First-principles data

formula  space group  case  functional  remark  result  measured
InAl2N3  P3m1, #156  -  PET-OMat-S (machine-learned potential)  -  mean atomic volume 12.3 Å3/atom  -
ordered CdSe0.5S0.5  P-4m2, #115  -  r2SCAN  -  bulk elastic modulus 56 GPa  -
ordered Ga0.5Al0.5N(11-20) surface  P3m1, #156  slab thickness = 7.9 Å  PBE0@PBE  -  IP 6.96 eV  -
BaSnS2  -  (010) film, roughly 12 angstroms thick  LDA  -  IP 4.02 eV  -
ordered Ga0.6Al0.4P0.2Sb0.8(100) surface  Imm2, #44  slab thickness = 6.4 Å  SevenNet-l3i5 (machine-learned potential)  -  E_surf 0.48 J/m2  -
ZrRe2  P6_3/mmc, #194  -  PBEsol  -  formation energy from the elements -0.35 eV per atom  -
InGa3Se3S  P3m1  -  PET-MAD-S 1.6+D3(BJ) (machine-learned potential)  -  Voigt–Reuss–Hill shear modulus 19.40 GPa; E_VRH 48.76 GPa; elastic stiffness c11 93.02 GPa; elastic stiffness c12 26.74 GPa; elastic stiffness c13 10.46 GPa; elastic stiffness c33 44.55 GPa  -
ScZnAlO4  R3m  (11-20) surface, 8.0 Å film  SevenNet-0 (machine-learned potential)  -  E_surf 1.06 J/m2  -
scandium aluminate  R-3, #148  -  MACE-MPA-0 (machine-learned potential)  -  softest optical mode frequency at q = 0 (negative if unstable) 220.7 cm-1  -
Lu2NbVO8  I-4  Eu substituting for Lu (site 2 of 2), 1 in 4  PBEsol  -  calculated largest gap near E_F 2.152 eV; calculated HOMO-LUMO gap 0.150 eV  -
delta-molybdenum mononitride  P6_3mc, #186  -  r2SCAN  -  D(E) averaged from about 0.4 eV below to about 0.4 eV above E_F 0.378 states/eV per atom  -
NiCu2  -  (010) film, about 11 Å thick  r2SCAN  -  electron work function 4.78 eV  -
In6As3Sb2P  P31m, #157  -  PET-OMAD-S+D3(BJ) (machine-learned potential)  -  formation energy from the elements -0.07 eV per atom  -
ordered Al0.75Ga0.25P0.75As0.25  Cm, #8  -  PBE  -  mean atomic volume 21.5 Å3/atom  -
GaAl2Sb3(100) surface  Imm2, #44  slab thickness = 8.7 Å  HSE06@PBE  -  calculated smallest direct gap 1.353 eV  -
Sc2GaN3  P-3m1  -  HSE06  -  calculated smallest direct gap 3.217 eV  -
OsPtO4  Cmmm, #65  neutral Pt vacancy (V_Pt), relative to the pure elements, supercell of 24 atoms  SevenNet-l3i5 (machine-learned potential)  -  E_f 1.14 eV  -
CoPtSi2  -  (010) film, about 12 Å thick (on the ordered crystal's own axes), with Ni for the outermost Pt  r2SCAN  -  electron work function 4.52 eV  -
ordered CuIn0.5Al0.5O2  P-3m1, #164  substitutional Zn impurity at the Al site (Zn_Al), sublattice concentration 1/4  PBEsol  doubtful: it includes the strain energy of another functional's geometry  energy of substitution 4.10 eV  -
PAsO4  Pnma, #62  sheet, 1 monolayer  r2SCAN+D3(BJ)  -  mean nearest-neighbor separation 1.575 Å; vertical height h between the lowest and highest atoms 4.984 Å; a-axis length 5.072 Å; b-axis lattice constant 7.249 Å  -
Hf6CN5(100) surface  C2/m, #12  slab thickness = 6.8 Å  r2SCAN  -  D(E) averaged from about 0.2 eV below to about 0.2 eV above E_F 0.257 states/eV per atom  -
WNbSi4(001) surface  I4_1/amd, #141  slab thickness = 4.0 Å  PBE  -  D(E) averaged from about 0.2 eV below to about 0.2 eV above E_F 1.024 states/eV per atom  -
indium arsenide  -  (110) film, ca. 11 Å thick, outermost arsenic exchanged for antimony  HSE06@PBE  -  calculated E_gap 0.84 eV  -
PbFCl-type SrFBr(100) surface  -  slab thickness = 8.4 Å  HSE06@PBE  -  IP 6.82 eV  -
B4N3P  R-3m, #166  sheet, 2 layers thick  r2SCAN  -  calculated smallest direct gap 3.618 eV  -
NbMnGe4  -  (100) film, ~8 Å thick ({001} of the parent tetragonal lattice), outermost Ge replaced by Sn  PBE  -  electron work function 4.40 eV  -
GaAl2PAs2(010) surface  Imm2, #44  slab thickness = 12.0 Å  PBE+SOC  -  E_vac − E_CBM 4.13 eV  -
HfZr2TaS8  -  neutral Zr vacancy (V_Zr) (site 1 of 2) in a sheet, periodic cell with 24 atoms  PBE  doubtful  D(E) averaged from about 0.4 eV below to about 0.4 eV above E_F 0.361 states/eV per atom  -
ordered W0.5Mo0.5SSe  Pm, #6  sheet, 1 monolayer  LDA  -  E_vac − E_CBM 4.25 eV  -
MoSSe  P3m1, #156  sheet, 1 monolayer  r2SCAN+D3(BJ)  -  calculated E_gap 1.66 eV  MoSSe (P3m1): band gap 1.96 eV (film, 1 layer, 13 K, scanning tunnelling spectroscopy)
rock salt thallium iodide(001) surface  -  slab thickness = 14.2 Å  PBE  -  E_surf 0.06 J/m2  -
orthorhombic nickel germanide(100) surface  Pnma, #62  slab thickness = 13.5 Å  r2SCAN  -  electron work function 4.72 eV  -